crystal; space group; theory; maximum local spin moment [μ_B]; measured
cubic Sr2NiWO6; Fm-3m; MS2; 1.694; Sr2NiWO6 (I4/m): ordered moment 1.9 μB (for Ni, give or take 0.2, at 1.5 K, by neutron diffraction, on a powder)